Q: What does DFT (r2SCAN) give for TiAl₂N₂ (space group P6̄m2)?
A: The cell volume per atom is 11.0 Å^3/atom.

Task: estimate the DFT (r2SCAN) result for NaAlB4 (space group P6/mmm).
Answer: cell volume per atom 9.8 Å^3/atom

Task: estimate the DFT (r2SCAN) result for RhNiFe₂As₈ (space group P1̄).
Answer: cell volume per atom 16.1 Å^3/atom

Task: estimate the DFT (r2SCAN) result for PtCa₂Sr₂SbTe₃ (space group P6₃/mmc).
Answer: cell volume per atom 31.7 Å^3/atom

Q: What does DFT (r2SCAN) give for CrGa₃Zn₈O₈N₄ (space group P1)?
A: The cell volume per atom is 11.7 Å^3/atom.

Task: estimate the hybrid DFT (HSE06) result for InMg₄SbTe₄ (space group Cm).
Answer: cell volume per atom 34.2 Å^3/atom

Task: estimate the r²SCAN+U result for FeNa₂O₄ (space group Fd3̄m).
Answer: cell volume per atom 12.2 Å^3/atom

Q: What does DFT (r2SCAN) give for beta-AlF₃?
A: The cell volume per atom is 12.2 Å^3/atom.
Experiment gives it a volume of 12.36 Å³/atom (diffraction).

Task: estimate the DFT (r2SCAN) result for MoMgRa₂O₆ (space group Fm3̄m).
Answer: cell volume per atom 13.9 Å^3/atom

Task: estimate the DFT (r2SCAN) result for Sn₂Ta₇NaC₆ (space group P3̄m1).
Answer: cell volume per atom 13.8 Å^3/atom

Q: What does DFT (r2SCAN) give for Zn₂Ir₂Ba (space group I4/mmm)?
A: The cell volume per atom is 20.1 Å^3/atom.

Task: estimate the DFT (r2SCAN) result for Al3TaN4 (space group P3m1).
Answer: cell volume per atom 10.5 Å^3/atom

Q: What does DFT (r2SCAN) give for AlNiCoSi (space group F4̄3m)?
A: The cell volume per atom is 11.0 Å^3/atom.

Q: What does DFT (r2SCAN) give for Th₃N₄ (space group I4̄3d)?
A: The cell volume per atom is 15.9 Å^3/atom.
Experiment gives Th3N4 (R-3m) a volume of 16.94 Å³/atom (diffraction).

Task: estimate the hybrid DFT (HSE06) result for ordered Ga₀.₅Al₁.₅O₃ (space group Imma).
Answer: cell volume per atom 9.5 Å^3/atom

Task: estimate the DFT (r2SCAN) result for HfCu4Si2 (space group P42/mnm).
Answer: cell volume per atom 13.3 Å^3/atom

Q: What does DFT (r2SCAN) give for Ti3ZnC2O2 (space group P-3m1)?
A: The cell volume per atom is 11.2 Å^3/atom.

Task: estimate the DFT (r2SCAN) result for AlFe₂ (space group P3̄m1).
Answer: cell volume per atom 12.3 Å^3/atom

Q: What does DFT-PBEsol give for PdTlO₂ (space group Imma)?
A: The cell volume per atom is 14.2 Å^3/atom.

Task: estimate the DFT (r2SCAN) result for Hg₂Mg₂Ag₂Tl₃NaS₁₀ (space group C222).
Answer: cell volume per atom 25.5 Å^3/atom

Q: What does DFT (r2SCAN) give for Zr₁₆Y₅N₂₄ (space group P3̄m1)?
A: The cell volume per atom is 13.6 Å^3/atom.

Q: What does r²SCAN+rVV10 give for InBi₇S₁₂ (space group Pm)?
A: The cell volume per atom is 24.7 Å^3/atom.

Q: What does r²SCAN+rVV10 give for Nb₄Hf₄CsSi₈Sb₄Te₄ (space group Cmmm)?
A: The cell volume per atom is 22.4 Å^3/atom.

Task: estimate the DFT (r2SCAN) result for Ga₃Hf₄ (space group I4̄3d).
Answer: cell volume per atom 19.5 Å^3/atom

Q: What does DFT-PBEsol give for ordered Hf₀.₄Zr₀.₆Ge (space group R3̄m)?
A: The cell volume per atom is 19.6 Å^3/atom.

Q: What does DFT (r2SCAN) give for PdMo (space group P3̄m1)?
A: The cell volume per atom is 15.2 Å^3/atom.

Q: What does r²SCAN+rVV10 give for NaGeP (space group P6₃mc)?
A: The cell volume per atom is 21.3 Å^3/atom.

Q: What does DFT (r2SCAN) give for zinc-blende ZnO?
A: The cell volume per atom is 11.8 Å^3/atom.
Experiment gives ZnO (P63mc) a volume of 11.90 Å³/atom (293 K, diffraction).

Q: What does DFT (r2SCAN) give for Ga₇Ni₂₄Fe (space group Pm3̄m)?
A: The cell volume per atom is 11.1 Å^3/atom.

Task: estimate the hybrid DFT (HSE06) result for ordered NaIn₀.₅Ga₀.₅Se₂ (space group P2/m).
Answer: cell volume per atom 24.5 Å^3/atom

Task: estimate the r²SCAN+rVV10 result for Ac₁₁RaSb₄Te₈ (space group P3̄m1).
Answer: cell volume per atom 38.4 Å^3/atom

Q: What does DFT (r2SCAN) give for Pt₄Ta₄C₃ (space group P3̄m1) (nonmagnetic calculation)?
A: The cell volume per atom is 13.7 Å^3/atom.